Computed values

## monoclinic Ba3RaPd2O6 [C2]
PET-MAD-S 1.6 (machine-learned potential) results
V/N: 17.7 A^3/atom

## monoclinic Ba6Te2S3Se [C2]
PBEsol results
bulk modulus: 39 GPa

## TiIrAgGa [F-43m]
MACE-MPA-0 (machine-learned potential) results
remark: without LO-TO splitting
top zone-centre optical mode: 200 1/cm

## rhombohedral Mg2Zn3Se5 [R3m]
AM05 results
computed VBM–CBM gap: 1.56 eV

## monoclinic YScAl2N4 [C2/m], +2.4% biaxial strain parallel to (010), zero out-of-plane strain
PBEsol results
εs: 42.4

## trigonal Zr2SSeTe2 [P3m1], +1% [11-20] uniaxial strain, lateral dimensions fixed
rVV10 results
N(E) within ~0.2 eV of EF: 0.223 states/eV per atom
strain energy: 0.704 meV per atom
longitudinal stress in uniaxial tension (+) or compression (−): 0.839 GPa

## trigonal Ag3Al2GaSe6 [P31m]
PBEsol results
aggregate compressional wave velocity VP: 4.094 km/s
aggregate shear-wave velocity VS: 1.944 km/s
θD^el: 236.0 K

## Ir2PdLi3 [Cmmm], on the lattice of Ir2PdZn3
HSE06 results
remark: without LO-TO splitting
top zone-centre optical mode: 483 1/cm

## cubic Ca3GeO5 [P-43m], keeping the Sr3GeO5 lattice
BLYP results
remark: without LO-TO splitting
top zone-centre optical mode: 635 1/cm

## CoIrAg [I4mm], on the lattice of CoNiAg
WC results
N(E) within ~0.2 eV of EF: 1.170 states/eV per atom
Fermi-surface average of vF: 2.814 10⁵ m/s
DOS spin polarization near EF: 2.92 %
maximum spin magnetic moment on a single atom: 1.090 μ_B

## Ge2BiGaSe5 [Cm], on the lattice of Ge2BiSbSe5
HSE06 results
computed minimum direct band gap: 1.400 eV

## tetragonal AlHf4N4 [I4/m]
HSE06 results
formation energy per atom: -1.30 eV/atom

## monoclinic Lu3GaC2F4 [Cm]
r2SCAN+D3(BJ) results
electron effective mass: 1.01 m₀

## monoclinic PtSeSO8 [Cm]
r2SCAN+D3(BJ) results
remark: doubtful: it relaxed to a cell whose proportions differ from the given one's by over 8%
V/N: 13.6 A^3/atom

## hexagonal TaNi6Cu [P-6m2]
PBEsol results
bulk resistivity at room temperature: 25.3 μΩ cm

## hexagonal CrSi2
PBEsol results
elastic stiffness coefficient c33: 439.4 GPa
elastic stiffness coefficient c44: 160.2 GPa
Hill-averaged Poisson ratio: 0.187
aggregate compressional wave velocity VP: 9.166 km/s
aggregate shear-wave velocity VS: 5.688 km/s
θD^el: 825.0 K
experiment: C33 = 385.2 GPa (single crystal), C44 = 149.1 GPa (single crystal), Poisson's ratio = 0.18, Debye temperature = 793 K (single crystal, from elastic constants, from the single-crystal elastic constants of Nakamura)

## rhombohedral Bi [R-3m], -0.8% biaxial strain in the (11-20) plane
HSE12 results
lowest optical-branch frequency at the BZ center (negative for an imaginary mode): 96.46 1/cm

## orthorhombic Y2Pt2Au [Immm]
PBEsol results
bulk modulus: 126 GPa

## tetragonal WRuIr2 [P4/mmm], keeping the WRuNi2 lattice
r2SCAN results
⟨dNN⟩: 2.570 Å
Ir-site bond length averaged over the 12 nearest neighbours: 2.605 Å

## monoclinic Hf4Ga3Si5 [Cm]
r2SCAN+SOC results
N(E) within ~0.4 eV of EF: 0.306 states/eV per atom

## monoclinic Ag2CO3 [P2_1/m], -1.5% equibiaxial strain in (010)
r2SCAN results
a: 3.133 Å
lattice parameter b: 9.772 Å
c: 4.829 Å
density: 6.207 g/cm³
⟨dNN⟩: 1.596 Å
shortest O–neighbor distance in the first coordination shell: 1.283 Å
experiment: Ag2CO3 (P21/m): a = 4.852, b = 9.549, c = 3.254 Å (295 K, synchrotron X-ray powder diffraction, on the paper's own axes); unstrained Ag2CO3 (P21/m): density = 6.08 g/cm³ (298 K)

## cubic V3Fe [Pm-3n], -2.25% equibiaxial strain in (001)
r2SCAN+rVV10 results
V/N: 11.8 A^3/atom

## tetragonal Y4Ga2N [I4/mmm]
PBEsol results
lowest optical-branch frequency at the BZ center (negative for an imaginary mode): 85.37 1/cm

## cubic MgAgPtZn [F-43m]
N12-SX results
N(E) within ~0.2 eV of EF: 0.264 states/eV per atom
Fermi-surface average of vF: 12.49 10⁵ m/s

## trigonal In6P3NSb2 [P3m1]
PBEsol results
elastic stiffness coefficient c33: 115.1 GPa
elastic stiffness coefficient c44: 21.34 GPa
Hill-averaged Poisson ratio: 0.326
empirically estimated Vickers hardness: 3.491 GPa
aggregate compressional wave velocity VP: 4.052 km/s
aggregate shear-wave velocity VS: 2.061 km/s

## trigonal BaLa2Se3 [P-3m1]
PET-MAD-S 1.6 (machine-learned potential) results
G_Hill: 30.68 GPa
Hill Young's modulus EH: 79.01 GPa
elastic stiffness coefficient c11: 101.7 GPa
elastic stiffness coefficient c12: 36.05 GPa
elastic stiffness coefficient c13: 46.32 GPa
elastic stiffness coefficient c33: 97.50 GPa

## rhombohedral Ta2W4Mo [R-3m]
PBEsol+DMFT results
largest local d moment surviving at long times in the paramagnet: 0.000 μ_B
maximum equal-time d-shell moment: 1.705 μ_B
quasiparticle mass enhancement: 1.011

## hexagonal ScS [P6_3/mmc]
OFR2 results
V/N: 17.7 A^3/atom
experiment: ScS (Fm-3m): volume = 17.23 Å³/atom (diffraction)

## trigonal MgBePH [P3m1]
PET-OMAD-S (machine-learned potential) results
V/N: 11.8 A^3/atom

## tetragonal Ir2CdAl [P4/mmm], keeping the Ir2ZnAl lattice
HSE06 results
N(E) within ~0.2 eV of EF: 0.193 states/eV per atom

## rhombohedral CsIF6 [R-3m]
r2SCAN results
remark: doubtful: two programs disagree under PBEsol
a: 5.865 Å
c: 16.32 Å

## rhombohedral SrCO3 [R3m], uniaxial strain ε = +0.75% along [0001]
PBEsol results
remark: without LO-TO splitting
top zone-centre optical mode: 1429 1/cm
experiment: unstrained SrCO3 (Pnma): highest zone-centre phonon = 1546 cm⁻¹ (298 K, Raman spectroscopy)